Simulation summary

CuSCN (P63mc)
functional: HSE06
theoretical band gap: 3.20 eV
expt.: band gap 3.6 eV

C1 Li2 N2 (I4/mmm)
functional: HSE06+D3
theoretical band gap: 4.94 eV